trigonal ScHf2N3 (space group P-3m1, no. 164) was studied in the Boltzmann equation for a metal (on r²SCAN's electron-phonon coupling, with PBEsol's spin-orbit correction), where its mean free path of electrons at 300 K in r2SCAN, with any correction for spin-orbit coupling equals 6.7 nm, its phonon-limited resistivity at 300 K in r2SCAN, with any correction for spin-orbit coupling equals 15.07 μΩ cm, its resistivity at 300 K of a square wire 8 nm wide in r2SCAN, with any correction for spin-orbit coupling equals 24.9 μΩ cm, its Drude lifetime of the electrons at 300 K in r2SCAN, with any correction for spin-orbit coupling equals 6.5 fs, its ratio of the highest to the lowest resistivity by direction in r2SCAN, with any correction for spin-orbit coupling equals 1.14 and its phonon-limited resistivity at 300 K along the best direction in r2SCAN, with any correction for spin-orbit coupling equals 14.46 μΩ cm.
orthorhombic Na2Ga2GeS6 (space group Fdd2, no. 43) was studied in TASK, where its calculated excess of the least direct gap over the band gap in TASK equals 0.14 eV.
Within r²SCAN+DMFT at 600 K with a fixed double counting, paramagnetic, from the conductivity under 0.5 eV, monoclinic Mn3Au5 (space group C2/m, no. 12) (double counting: fixed, bands: r2scan, kelvin: 600, wavelength: 5000) is found to have a plasma energy of the conductivity under 0.5 eV by DMFT of 4.43 eV.
InGeSe3 (space group R-3) was studied in r2SCAN, where its density equals 5.26 g/cm³, its energy above competing phases equals -32 meV/atom and its cohesive energy equals 3.29 eV/atom.
Within HSE06, trigonal ZnSnN2 (space group P3m1, no. 156) is found to have a calculated least direct gap of 1.98 eV.
Within r²SCAN, with independent particles, rhombohedral Sr3CaSi8 (space group R32, no. 155) is found to have a film's extinction coefficient k at 193 nm of 2.15 and a film's refractive index n at 193 nm of 0.96.
Within HSE06, scheelite PrVO4 (remark: 4f levels left out) is found to have a calculated band gap of 4.6 eV. Measurements on PrVO4 (I41/amd) find a band gap of 3.06 eV (optical absorption).
AgAsS2 (space group R-3) was studied in r²SCAN+rVV10, where its shear modulus equals 16 GPa and its Young's modulus equals 41 GPa.